1. TaNbN2 [Pmm2]: DFT-PBEsol (remark: without LO-TO splitting) ω_max(Γ) 595 cm-1
2. B3N2P [Imm2, no. 44], biaxial ε∥ = -1%, (100) plane: DFT-r2SCAN (remark: without LO-TO splitting) ω_max(Γ) 1039 cm-1
3. Hf4NiZn [Cmmm, no. 65], lattice parameters set to Hf4PdZn values: DFT-PBEsol (remark: without LO-TO splitting) ω_max(Γ) 171 cm-1
4. elemental sulfur [P3_221, no. 154]: PET-OMat-S+D3(BJ) (machine-learned potential) (remark: doubtful: it relaxed to a cell whose proportions differ from the given one's by over 8%; without LO-TO splitting) ω_max(Γ) 492 cm-1 [lab value: S (Fddd): highest zone-centre phonon 477 cm⁻¹ (the highest of the modes with A_g symmetry, below 20 K, by vibrational spectroscopy)]
5. CsScS2 [P6_3/mmc, no. 194]: rVV10 (remark: without LO-TO splitting) ω_max(Γ) 347 cm-1
6. Bi3FeO [Pm-3m, no. 221]: MACE-MPA-0 (machine-learned potential) (remark: not the ground state; without LO-TO splitting) ω_max(Γ) 218 cm-1
7. Cs2TlIrCl6 [Fm-3m, no. 225]: DFT-r2SCAN (remark: without LO-TO splitting) ω_max(Γ) 329 cm-1
8. HfTa2Nb2 [C2/m, no. 12]: PET-OMAD-S (machine-learned potential) (remark: without LO-TO splitting) ω_max(Γ) 161 cm-1